Compound, Space group, Case, measured, Theory, Remark, Result
Mo5Ir3Ni2, Cm, at 10 GPa, -, DFT-HSE06, -, density of states within about 0.2 eV of the Fermi level 0.601 states/eV per atom
CuO, "P4₂/mmc, no. 131", strained +3% in shear between [001] and [100], -, LAK, -, density of states within about 0.2 eV of the Fermi level 0.539 states/eV per atom; mean Fermi velocity 3.026 10⁵ m/s
NaBaCdSb, "P4/nmm, no. 129", -, -, DFT (LDA), doubtful, density of states within about 0.2 eV of the Fermi level 0.337 states/eV per atom
LaPt₄AuGa₂, "R3̄m, no. 166", -, -, vdW-DF2, -, density of states within about 0.2 eV of the Fermi level 0.455 states/eV per atom
BaMgCu2P2, P-3m1, -3% biaxial strain in the (10-10) plane, -, DFT-PBEsol, -, "density of states within about 0.2 eV of the Fermi level 0.102 states/eV per atom; energy relative to the unstrained cell 15.06 meV/atom; mean in-plane stress, positive in tension -4.441 GPa"
Mn₃Sn, "P6₃/mmc, no. 194", at 6 GPa, "Mn3Sn (P63/mmc) at ambient pressure: ordered moment 3 μB (for Mn, by neutron diffraction)", DFT (LDA), -, density of states within about 0.2 eV of the Fermi level 1.466 states/eV per atom; spin polarisation near the Fermi level 62.26 %; largest spin moment on one atom 1.353 μB
NiPtCuAl₃, "Pmm2, no. 25", at 7.5 GPa, -, SG4, -, density of states within about 0.2 eV of the Fermi level 0.415 states/eV per atom
Mg₅Zr₃, "I4/mmm, no. 139", -4.5% (001) biaxial strain, -, DFT-r2SCAN, -, "density of states within about 0.2 eV of the Fermi level 0.827 states/eV per atom; energy relative to the unstrained cell 21.17 meV/atom; mean in-plane stress, positive in tension -4.359 GPa"
Ca₄Cu₃Zn, "Pmm2, no. 25", -, -, OFR2, -, density of states within about 0.2 eV of the Fermi level 0.627 states/eV per atom
Sc6GaAl, P-6m2, -, -, DFT-r2SCAN, -, density of states within about 0.2 eV of the Fermi level 1.530 states/eV per atom
δ-Pd₂Al₃, -, -, -, DFT-r2SCAN, -, density of states within about 0.2 eV of the Fermi level 0.212 states/eV per atom
Sc₄AuHgC₂, "P6̄m2, no. 187", -, -, DFT-PBEsol, -, density of states within about 0.2 eV of the Fermi level 0.751 states/eV per atom
ordered Ge₁.₅Si₁.₅C, "Pmm2, no. 25", uniaxial strain ∥ [001]: -3.6%, -, WC, -, density of states within about 0.2 eV of the Fermi level 0.036 states/eV per atom
MnAu₂Ag₆, "P1̄, no. 2", uniaxial strain ∥ [100]: +1%, -, WC, -, density of states within about 0.2 eV of the Fermi level 0.348 states/eV per atom; spin polarisation near the Fermi level -19.93 %; largest spin moment on one atom 4.029 μB
T′-La2CuO4, I4/mmm, +3.6% shear strain between [100] and [001], -, DFT-PBEsol, -, density of states within about 0.2 eV of the Fermi level 0.120 states/eV per atom; energy relative to the unstrained cell 2.719 meV/atom
Rh₄NiCu₅, "P3m1, no. 156", +0.5% (0001) biaxial strain, -, DFT-r2SCAN, -, "density of states within about 0.2 eV of the Fermi level 0.843 states/eV per atom; spin polarisation near the Fermi level -17.12 %; largest spin moment on one atom 0.830 μB; energy relative to the unstrained cell 0.849 meV/atom; mean in-plane stress, positive in tension 1.992 GPa"
Co₂Cu, "I4/mcm, no. 140", -, -, MS-PBEl, -, density of states within about 0.2 eV of the Fermi level 0.632 states/eV per atom; spin polarisation near the Fermi level -50.58 %; largest spin moment on one atom 1.852 μB
VFeAs₂, "Pmc2₁, no. 26", -, -, PBEsol+SOC, -, "density of states within about 0.2 eV of the Fermi level 0.939 states/eV per atom; largest spin moment on one atom 1.529 μB; largest orbital moment on one atom, in size 0.051 μB"
WPd₃Cu₂, "P4/mmm, no. 123", -, -, DFT-PBEsol, -, density of states within about 0.2 eV of the Fermi level 0.575 states/eV per atom
ScPtAuCu, Pmmm, "+2.25% biaxial strain in the (001) plane, other dimensions held", -, PBEsol+SOC, -, density of states within about 0.2 eV of the Fermi level 0.722 states/eV per atom; mean Fermi velocity 3.340 10⁵ m/s
CdCu₂O₃, "Cmmm, no. 65", -, -, DFT-PBEsol, -, density of states within about 0.2 eV of the Fermi level 0.314 states/eV per atom
Ru₅Ir, "Cmmm, no. 65", -, -, DFT-PBEsol, -, density of states within about 0.2 eV of the Fermi level 0.980 states/eV per atom
L12 AuCu₃, -, -, "C11 190.7 GPa (fcc, single crystal, ordered), C12 138.3 GPa (fcc, single crystal, ordered), C44 66.3 GPa (single crystal); AuCu3 (fcc, Fm-3m): Young's modulus 114.74 GPa (polycrystal)", rev-vdW-DF2, -, density of states within about 0.2 eV of the Fermi level 0.290 states/eV per atom; shear modulus (Hill average) 48.92 GPa; Young's modulus (Hill average) 132.5 GPa; elastic constant C11 189.8 GPa; elastic constant C12 131.5 GPa; elastic constant C44 69.15 GPa
Bi₃Sb₂Te₂, "C2/m, no. 12", -, -, DFT-PBEsol, -, density of states within about 0.2 eV of the Fermi level 0.302 states/eV per atom
MgAl₃, "I4/mmm, no. 139", same cell size and shape as VAl₃, -, DFT-r2SCAN, -, density of states within about 0.2 eV of the Fermi level 0.327 states/eV per atom; mean Fermi velocity 13.26 10⁵ m/s; shear modulus (Hill average) 70.93 GPa; Young's modulus (Hill average) 183.8 GPa; elastic constant C11 226.4 GPa; elastic constant C12 149.8 GPa
HfNi₇, "P6̄m2, no. 187", -, -, DFT-HSE06, doubtful: the cell isn't fully relaxed, density of states within about 0.2 eV of the Fermi level 0.348 states/eV per atom; spin polarisation near the Fermi level -38.14 %; largest spin moment on one atom 1.143 μB
TiMnAs, P-62m, spins up-up-down, -, DFT-r2SCAN, -, density of states within about 0.2 eV of the Fermi level 0.571 states/eV per atom; spin polarisation near the Fermi level -2.96 %; largest spin moment on one atom 3.146 μB
Ti₃Ga₄, "Immm, no. 71", "+2% uniaxial deformation along [100], cell otherwise fixed", -, DFT-PBEsol, -, "density of states within about 0.2 eV of the Fermi level 0.530 states/eV per atom; energy relative to the unstrained cell 2.654 meV/atom; uniaxial stress, positive in tension 3.277 GPa"
NbMo₃CN₃, "P3m1, no. 156", +2.4% (0001) biaxial strain, -, AM05, -, density of states within about 0.2 eV of the Fermi level 0.365 states/eV per atom
VRh, P4/mmm, +1.12% shear strain between [110] and [001], -, DFT (LDA), -, density of states within about 0.2 eV of the Fermi level 1.062 states/eV per atom; mean Fermi velocity 4.548 10⁵ m/s; energy relative to the unstrained cell 0.724 meV/atom; shear stress 1.594 GPa
Sr2SnIrO6, C2/m, -, -, DFT-PBEsol, -, density of states within about 0.2 eV of the Fermi level 0.551 states/eV per atom; spin polarisation near the Fermi level -46.44 %; shear modulus (Hill average) 42.16 GPa; Young's modulus (Hill average) 116.5 GPa; largest spin moment on one atom 0.408 μB; Poisson's ratio (Hill average) 0.382
LaYFe₂CSi₂, "Cm, no. 8", -, -, WC, -, density of states within about 0.2 eV of the Fermi level 0.449 states/eV per atom